First-principles data

Sb2AlP2As [P-3m1, #164]
functional: PBEsol
ρ_calc: 5.530 g/cm^3
mean nearest-neighbour distance: 2.694 angstrom
lattice parameter a: 3.852 angstrom
lattice parameter c: 9.521 angstrom
average Sb-site bond length (6 nearest neighbors): 2.813 angstrom

Cs2NaTaTe4 [I-42m]
functional: r²SCAN
ρ_calc: 4.793 g/cm^3
mean nearest-neighbour distance: 2.994 angstrom
lattice parameter a: 9.303 angstrom
lattice parameter c: 7.848 angstrom
mean shortest distance from Te to any other atom: 2.625 angstrom

ordered HgS0.6Te0.4 [Imm2, #44]
functional: r²SCAN
ρ_calc: 7.637 g/cm^3
mean nearest-neighbour distance: 2.613 angstrom
lattice parameter a: 4.370 angstrom
unit cell dimension b: 21.88 angstrom
lattice parameter c: 6.159 angstrom
average Hg-site bond length (4 nearest neighbors): 2.683 angstrom

ordered HgBeS0.5Se1.5 [P3m1, #156]
functional: r²SCAN
ρ_calc: 6.467 g/cm^3
mean nearest-neighbour distance: 2.325 angstrom
lattice parameter a: 3.905 angstrom
lattice parameter c: 13.38 angstrom
average Hg-site bond length (4 nearest neighbors): 2.586 angstrom

Be2GePbP4 [I-4]
functional: HSE06
ρ_calc: 4.617 g/cm^3
mean nearest-neighbour distance: 2.244 angstrom
lattice parameter a: 5.321 angstrom
lattice parameter c: 10.71 angstrom
average Pb-site bond length (4 nearest neighbors): 2.559 angstrom

Hf2PdPt5 [I4/mmm, #139]
functional: r²SCAN
ρ_calc: 18.64 g/cm^3
mean nearest-neighbour distance: 2.828 angstrom
lattice parameter a: 5.667 angstrom
lattice parameter c: 7.984 angstrom
average distance from Pd to its 12 nearest neighbors: 2.830 angstrom
average distance from Pt to its 12 nearest neighbors: 2.830 angstrom

Hg3Zn3Se3STe2 [Cm, #8]
functional: r²SCAN
ρ_calc: 6.691 g/cm^3
mean nearest-neighbour distance: 2.512 angstrom
lattice parameter a: 15.67 angstrom
unit cell dimension b: 4.269 angstrom
lattice parameter c: 10.19 angstrom
lattice angle β of the conventional cell: 105.7 °

ordered In0.75Ga0.25N [R3m, #160]
functional: r²SCAN
ρ_calc: 6.711 g/cm^3
mean nearest-neighbour distance: 2.076 angstrom
lattice parameter a: 3.446 angstrom
lattice parameter c: 33.94 angstrom
average N-site bond length (4 nearest neighbors): 2.115 angstrom

MgCdZn2O4 [Pmm2]
functional: rVV10
ρ_calc: 5.170 g/cm^3
mean nearest-neighbour distance: 2.018 angstrom
lattice parameter a: 3.343 angstrom
unit cell dimension b: 6.770 angstrom
lattice parameter c: 4.705 angstrom
average Cd-site bond length (4 nearest neighbors): 2.213 angstrom

cuprite (Cu2O), +1.5% uniaxial strain along [110]
functional: r²SCAN
ρ_calc: 6.205 g/cm^3
mean nearest-neighbour distance: 1.839 angstrom
shortest Cu nearest-neighbour distance: 1.838 angstrom
longest Cu–X distance (X = first-shell neighbor): 1.840 angstrom
average transverse strain: -0.716 %
lab value: unstrained Cu2O (Pn-3m): density 6 g/cm³ (293 to 298 K)

PdCu4Sn [F-43m, #216]
functional: r²SCAN
ρ_calc: 9.731 g/cm^3
mean nearest-neighbour distance: 2.571 angstrom
lattice parameter a: 6.891 angstrom
average Sn-site bond length (16 nearest neighbors): 2.889 angstrom

NaInO2 [I-42d, #122]
functional: r²SCAN
ρ_calc: 4.565 g/cm^3
mean nearest-neighbour distance: 2.129 angstrom
average distance from Na to its 4 nearest neighbors: 2.330 angstrom

Cu2MgSiS4 [Pc, #7]
functional: HSE06
ρ_calc: 3.359 g/cm^3
mean nearest-neighbour distance: 2.220 angstrom
lattice parameter a: 6.214 angstrom
unit cell dimension b: 6.545 angstrom
lattice parameter c: 9.719 angstrom
lattice angle β of the conventional cell: 129.7 °
lab value: Cu2MgSiS4 (phase not stated): density 3.392 g/cm³ (X-ray density, orthorhombic)

Li2RbPSe4 [I-42m, #121]
functional: r²SCAN
ρ_calc: 3.556 g/cm^3
mean nearest-neighbour distance: 2.474 angstrom
lattice parameter a: 6.941 angstrom
lattice parameter c: 8.649 angstrom
mean shortest distance from Se to any other atom: 2.214 angstrom

In5GaP4As2 [P3m1, #156]
functional: r²SCAN
ρ_calc: 4.937 g/cm^3
mean nearest-neighbour distance: 2.526 angstrom
lattice parameter a: 4.170 angstrom
lattice parameter c: 20.49 angstrom
average As-site bond length (4 nearest neighbors): 2.605 angstrom

ordered Cd0.25Hg0.25Zn0.5Se0.75Te0.25 [P1, #1]
functional: HSE06
ρ_calc: 6.122 g/cm^3
mean nearest-neighbour distance: 2.547 angstrom
lattice parameter a: 6.049 angstrom
unit cell dimension b: 6.058 angstrom
lattice parameter c: 7.336 angstrom
average distance from Cd to its 4 nearest neighbors: 2.700 angstrom

ordered CaTe0.6S0.2Se0.2 [Cm, #8]
functional: HSE06
ρ_calc: 3.944 g/cm^3
mean nearest-neighbour distance: 3.010 angstrom
lattice parameter a: 14.51 angstrom
unit cell dimension b: 4.334 angstrom
lattice parameter c: 10.68 angstrom
lattice angle β of the conventional cell: 119.5 °

Ge3Si4 [R-3m, #166]
functional: r²SCAN
ρ_calc: 3.704 g/cm^3
mean nearest-neighbour distance: 2.380 angstrom
lattice parameter a: 3.912 angstrom
lattice parameter c: 67.03 angstrom
average Ge-site bond length (4 nearest neighbors): 2.403 angstrom

Cu3TaSeS2Te [Cm]
functional: r²SCAN
ρ_calc: 5.904 g/cm^3
mean nearest-neighbour distance: 2.372 angstrom
lattice parameter a: 7.843 angstrom
unit cell dimension b: 8.172 angstrom
lattice parameter c: 5.640 angstrom
lattice angle β of the conventional cell: 91.71 °

SrS2 [C2/c, #15]
functional: r²SCAN
ρ_calc: 3.269 g/cm^3
mean nearest-neighbour distance: 2.418 angstrom
lattice parameter a: 9.078 angstrom
unit cell dimension b: 4.560 angstrom
lattice parameter c: 8.477 angstrom
lattice angle β of the conventional cell: 118.5 °

L12 Ni3Sn
functional: r²SCAN
ρ_calc: 9.757 g/cm^3
mean nearest-neighbour distance: 2.608 angstrom
lattice parameter a: 3.688 angstrom
average Sn-site bond length (12 nearest neighbors): 2.608 angstrom
lab value: a = 3.734 Å (single crystal, single-crystal X-ray diffraction)

TaIrGe [F-43m], -2% biaxial strain in the (110) plane
functional: r²SCAN
ρ_calc: 14.14 g/cm^3
mean nearest-neighbour distance: 2.553 angstrom
shortest Ge nearest-neighbour distance: 2.553 angstrom
longest Ge–X distance (X = first-shell neighbor): 2.591 angstrom
strain perpendicular to the (110) plane: 1.758 %

AuCoSe2 [P6_3/mmc, #194]
functional: r²SCAN
ρ_calc: 8.717 g/cm^3
mean nearest-neighbour distance: 2.387 angstrom
lattice parameter a: 3.537 angstrom
lattice parameter c: 14.55 angstrom
average Se-site bond length (4 nearest neighbors): 2.387 angstrom

NbCu [P4/mmm, #123]
functional: r²SCAN
ρ_calc: 8.790 g/cm^3
mean nearest-neighbour distance: 2.750 angstrom
lattice parameter a: 2.750 angstrom
lattice parameter c: 3.908 angstrom
average Cu-site bond length (12 nearest neighbors): 2.754 angstrom

MgZnGeSe4 [I-4, #82]
functional: r²SCAN
ρ_calc: 4.351 g/cm^3
mean nearest-neighbour distance: 2.411 angstrom
lattice parameter a: 5.928 angstrom
lattice parameter c: 10.39 angstrom
average Mg-site bond length (4 nearest neighbors): 2.585 angstrom

W3Si2 [P4/mbm]
functional: PBEsol
ρ_calc: 14.22 g/cm^3
mean nearest-neighbour distance: 2.518 angstrom
lattice parameter a: 6.574 angstrom
lattice parameter c: 3.284 angstrom
mean first-shell distance at the W site: 2.542 angstrom

KSnSeS2 [P1]
functional: r²SCAN
ρ_calc: 3.389 g/cm^3
mean nearest-neighbour distance: 2.570 angstrom
lattice parameter a: 6.785 angstrom
unit cell dimension b: 6.875 angstrom
lattice parameter c: 7.861 angstrom
mean shortest distance from S to any other atom: 2.265 angstrom

Ba2Au3Ga [Pmm2]
functional: PBEsol
ρ_calc: 9.595 g/cm^3
mean nearest-neighbour distance: 2.879 angstrom
lattice parameter a: 4.291 angstrom
unit cell dimension b: 4.661 angstrom
lattice parameter c: 8.093 angstrom
average Ga-site bond length (3 nearest neighbors): 2.583 angstrom

ordered Sc0.2Ga0.2Al0.6N [Imm2, #44]
functional: r²SCAN
ρ_calc: 3.883 g/cm^3
mean nearest-neighbour distance: 1.927 angstrom
lattice parameter a: 3.174 angstrom
unit cell dimension b: 3.175 angstrom
lattice parameter c: 22.55 angstrom
average Sc-site bond length (4 nearest neighbors): 2.067 angstrom

CsK2Bi [Immm, #71]
functional: r²SCAN
ρ_calc: 4.110 g/cm^3
mean nearest-neighbour distance: 3.805 angstrom
lattice parameter a: 6.213 angstrom
unit cell dimension b: 6.215 angstrom
lattice parameter c: 8.790 angstrom
average K-site bond length (6 nearest neighbors): 3.806 angstrom

ordered Ba2Mg0.5Zn1.5Al [Cm, #8]
functional: r²SCAN
ρ_calc: 4.374 g/cm^3
mean nearest-neighbour distance: 2.965 angstrom
lattice parameter a: 7.816 angstrom
unit cell dimension b: 10.73 angstrom
lattice parameter c: 7.798 angstrom
lattice angle β of the conventional cell: 107.0 °

Nb6MoW2Pt3 [Immm, #71]
functional: PBEsol
ρ_calc: 13.52 g/cm^3
mean nearest-neighbour distance: 2.742 angstrom
lattice parameter a: 4.529 angstrom
unit cell dimension b: 6.394 angstrom
lattice parameter c: 13.63 angstrom